Simulation summary

compound & symmetry & case & experimental value & theory & computed E$_g$ (direct) [eV] \\
\hline
Ge$_3$Si$_3$N$_8$ & R3, No. 146 & -2.4% biaxial strain in the (10-10) plane & - & DFT (r2SCAN) & 3.904 \\
Ge$_4$SSe$_3$ & Pm, No. 6 & at 1 GPa & - & DFT (LDA) & 0.870 \\
Na$_2$TaNbO$_6$ & P4/mmm, No. 123 & - & - & optB88-vdW & 1.899 \\
tetragonal perovskite strontium hafnate & - & +1.5% biaxial strain in the (001) plane & SrHfO3 (Pnma): band gap 6.1 eV (film, spectroscopic ellipsometry) & DFT-PBE & 4.043 \\
B4 zinc oxide & - & - & band gap 3.37 eV (wurtzite) & GW (G0W0 from PBE) & 1.735 \\
Pb$_2$ZrSnO$_6$ & Fm-3m, No. 225 & at 7.5 GPa & - & DFT-PBEsol & 2.462 \\
SrMg$_2$N$_2$ & P4mm, No. 99 & -0.5% uniaxial strain along [100] & - & GW (G0W0 from PBE) & 2.129 \\
MgZnO2 & P3m1 & - & MgZnO2 (alloy, P63mc): band gap 4.5 eV (film) & DFT (r2SCAN) & 2.212 \\
tetragonal zirconia & - & - & ZrO2 (tetragonal, P42/nmc): smallest direct gap 5.87 eV (film, nanostructure, 5 nm layers in Al2O3 nanolaminate, Al2O3 absorption subtracted, optical transmission and reflection) & GW (G0W0 from PBE) & 5.670 \\
BaSrTi2O6 & Cm & -0.5% uniaxial strain along [100] & BaSrTi2O6 (alloy, Pm-3m): smallest direct gap 3.96 eV (film, optical transmittance) & PW91 & 2.403 \\
SnSi$_4$C$_5$ & Cm, No. 8 & - & - & PBEsol+D3(BJ) & 1.270 \\
SnO (tin monoxide) & Pmn2$_1$, No. 31 & -3% biaxial strain in the (010) plane & unstrained SnO (P4/nmm): smallest direct gap 2.5 eV & DFT (LDA) & 1.718 \\
zinc-blende aluminum antimonide & - & - & smallest direct gap 2.22 eV (300 K, optical) & GW (G0W0 from PBE) & 2.207 \\
La2O3 & Pbcn & - & La2O3 (C-form, Ia-3): optical gap 5.6 eV (film, onset of strong absorption, UV absorption edge) & HSE06@PBE & 5.764 \\
wurtzite copper(I) chloride & - & - & CuCl (F-43m): band gap 3.4 eV & hybrid DFT (HSE06) & 2.371 \\
B$_2$NP & Cm, No. 8 & +1.5% biaxial strain in the (001) plane & - & DFT-PBE & 1.139 \\
Ba2TiSnO6 & P4/mmm & +2.4% uniaxial strain along [001], other dimensions held & - & DFT-PBE & 2.409 \\
Al$_2$AsP & P-4m2, No. 115 & -1.5% uniaxial strain along [110] & - & hybrid DFT (HSE06) & 2.208 \\
Zn$_4$Se$_2$STe & Pm, No. 6 & +1.5% biaxial strain in the (010) plane, other dimensions held & - & HSE06@PBE & 1.535 \\
CsRbAl$_2$BrCl$_5$ & Imm2, No. 44 & - & - & HSE06@PBE & 2.828 \\
AlAsO4 & P3121 & - & - & HSE06@PBE & 6.066 \\
HfSSe & - & 2D form, +2.25% biaxial strain in its plane & - & DFT-PBE & 1.683 \\
Ca$_2$Zn$_3$O$_5$ & Immm, No. 71 & at 16 GPa & - & DFT-PBEsol & 0.965 \\
Cd$_3$ZnS$_4$ & P-43m, No. 215 & - & - & DFT (r2SCAN) & 1.719 \\